Calculated properties

crystal, symmetry, case, functional, remark, result, experiment
15R-silicon carbide, -, -, LDA, -, average volume per atom 10.2 Å³ per atom, SiC (P3m1): volume 10.34 Å³/atom (diffraction)
TaSnS2, P63/mmc, +1% biaxial strain in the (0001) plane, PBEsol, -, average volume per atom 20.7 Å³ per atom, unstrained TaSnS2 (P63/mmc): volume 20.49 Å³/atom (diffraction)
WMnP₂Br₂, P-6m2, -, PBE, -, electronic DOS in a window of about ±0.2 eV centered on the Fermi energy 0.365 states/eV per atom; electron spin polarization in an energy window around EF -33.73 %; largest atomic spin magnetic moment 4.777 Bohr magnetons, -
RuCoAl₂, Fm-3m, -, PBEsol, -, E_f -0.62 eV/atom, -
In₃BAs₄, Pm, "ε_[010] = +4.5%, uniaxial", PBE, -, average volume per atom 25.7 Å³ per atom, -
NaCl-type sodium bromide, -, "ε_[001] = +3%, uniaxial", GW (G0W0@PBE), -, calculated electronic band gap 6.36 eV, unstrained NaBr (Fm-3m): band gap 7.1 eV
rhombohedral bismuth, R-3m, at 1.5 GPa, PBE, doubtful, electronic DOS in a window of about ±0.2 eV centered on the Fermi energy 0.068 states/eV per atom; polarization-averaged intraband plasma energy 2.118 eV; unscreened plasma energy in the basal plane 2.288 eV; ωp ∥ c 1.730 eV; ⟨ρλ⟩ (orientational average) 86.57 10⁻¹⁶ Ω m²; resistivity–mean free path product in the basal plane 75.98 10⁻¹⁶ Ω m², -
AlB2N3, Cm, at 3 GPa, GW (G0W0@PBE), -, calculated lowest direct band-gap energy E_dir 4.933 eV, -
ordered Ca₃AsCl₁.₅Br₁.₅, P4mm, -, PBE0, -, calculated electronic band gap 3.26 eV, -
GeSi7C7Sn, P3m1, +1% uniaxial strain along [0001], LDA, -, electronic DOS in a window of about ±0.4 eV centered on the Fermi energy 0.147 states/eV per atom; strain energy Es 1.535 meV/atom; uniaxial stress σ (positive in tension) 4.178 GPa, -
BaPbTi2O6, Pmm2, -1.5% biaxial strain in the (100) plane, PBE, doubtful, hole eff. mass (directional harmonic avg.) 1.471 mₑ, -
MgZn₂O₃, Imm2, -, PBE, -, energy measured from that of the C2 ordering with an unlike-pair fraction of 56% -0.135 meV/atom, -
BaCa₂Bi₂, P-3m1, -, PBE, -, hole eff. mass (directional harmonic avg.) 0.354 mₑ, -
ZrSnH₂, Pmm2, -, PBE, -, average volume per atom 15.3 Å³ per atom, -
CdInGaO4, Imma, -, HSE06@PBE, -, calculated lowest direct band-gap energy E_dir 2.421 eV, -
Ba2HfZrO6, P4/mmm, -, AM05, -, E_f -3.47 eV/atom, -
Mg₂PbSn₂S₅, I4/mmm, "(001)-plane biaxial strain: +2%, cell clamped out of plane", PBE, -, calculated lowest direct band-gap energy E_dir 0.232 eV, -
cubic SrTiO3, Pm-3m, -1% uniaxial strain along [110], PBEsol, -, strain energy Es 1.143 meV/atom; uniaxial stress σ (positive in tension) -2.924 GPa, -
CoAuC₂Se₂, Pc, (001)-plane biaxial strain: -1.5%, PBE, -, strain energy Es 4.775 meV/atom; mean in-plane stress (negative in compression) -3.966 GPa, -
CuAgAl₂Se₄, I-4, (001)-plane biaxial strain: -2%, MACE-MPA-0+D3(BJ) (machine-learned potential), -, average volume per atom 22.6 Å³ per atom, -
PdAg₂ZnAl₄, Amm2, (010)-plane biaxial strain: +1.6%, PBEsol, -, longest center-to-vertex distance in the Ag coordination polyhedron 2.982 angstrom; εzz (z normal to the (010) plane) -1.846 %, -
InAl₂P₃, P3m1, +2.4% shear deformation between [0001] and [1-100], PBE, -, hole eff. mass (directional harmonic avg.) 0.300 mₑ; strain energy Es 1.437 meV/atom; shear stress τ 0.841 GPa, -
Ni₆PSn₂, P-62m, -, MACE-MPA-0 (machine-learned potential), -, Voigt–Reuss–Hill shear modulus 25.91 GPa; Young's modulus (Voigt–Reuss–Hill average) 73.18 GPa; C11 188.6 GPa; C12 144.7 GPa; C13 121.3 GPa; C33 139.7 GPa, -
palladium (Pd), -, -, SevenNet-0 (machine-learned potential), -, average volume per atom 15.5 Å³ per atom, volume 14.75 Å³/atom (diffraction)